First-principles data

PtCuAl3 [P3m1], on the lattice of CoCuAl3 by r2SCAN meta-GGA → c-axis resistivity–mean free path product 18.82 10⁻¹⁶ Ω m²
zincblende BeSe by AM05+U → directionally averaged hole effective mass (harmonic mean) 0.355 m₀
antifluorite Na2O, [001] axis strained uniaxially by -3% by DFT (PBEsol) → lowest ω_opt(Γ) (< 0 if imaginary) 237.4 cm⁻¹, average lattice thermal conductivity at 300 K 8.980 W/m-K, phonon thermal conductivity perpendicular to the c-axis at 300 K 9.350 W/m-K, κL,c(300 K) 8.242 W/m-K, κl,avg (300 K, no isotope scattering) 8.982 W/m-K
cubic CdTe, biaxially strained by +1% in the (001) plane by PET-MAD-S 1.6+D3(BJ) (machine-learned potential) → V/N 35 Å^3/atom; vs experiment: unstrained CdTe (F-43m): volume = 34.01 Å³/atom (diffraction)
D022-TiGa3 by SevenNet-l3i5 (machine-learned potential) → V/N 16 Å^3/atom; vs experiment: volume = 15.67 Å³/atom (diffraction)
rock-salt GeS [Fm-3m] by rev-vdW-DF2 → V/N 20 Å^3/atom; vs experiment: GeS (Pnma): volume = 20.48 Å³/atom (diffraction)
VWCN [P3m1, no. 156] by DFT (PBEsol) → product of resistivity and electron mean free path, averaged over directions 32.04 10⁻¹⁶ Ω m², ρλ figure of merit for basal-plane transport 30.83 10⁻¹⁶ Ω m², c-axis resistivity–mean free path product 34.77 10⁻¹⁶ Ω m², Poisson's ratio (Voigt–Reuss–Hill average) 0.205, polycrystalline longitudinal sound velocity 7.972 km s⁻¹, transverse elastic wave velocity in the polycrystal 4.857 km s⁻¹
AlCu2 [I4/mmm, no. 139] by DFT (PBEsol) → lowest ω_opt(Γ) (< 0 if imaginary) 196.6 cm⁻¹